Calculated properties

Experimentally, SrTe (Fm-3m) has a smallest direct gap of 3.6 eV (optical spectroscopy). At the HSE06 hybrid DFT level, rock-salt SrTe (space group Fm-3m) shows a calculated VBM–CBM gap of 2.4 eV.
According to HSE06 hybrid DFT, Cu8Mo3O20S (space group Pm) has a calculated VBM–CBM gap of 3.2 eV.
According to r2SCANh, Al8GaIn8Cu15S32 (space group P-4) has a calculated VBM–CBM gap of 1.3 eV.
At the HSE06 hybrid DFT level, beta-NaFeO2-type FeLiO2 shows a calculated VBM–CBM gap of 4.7 eV.